Computed values

(11-20)-oriented Mg2PbS3 surface (P-3m1), 9.5 Å thick film by HSE06 → surface energy 0.65 J/m2
ZnP2 (zinc diphosphide) (Pna21) by PBEsol → hole mass (harmonic mean over directions) 0.385 m_e, median energy of the optical transitions 4.279 eV [experiment: ZnP2 (P21/c): hole mass 4.27 m_e (along a, exciton reflectivity and transmission spectra)]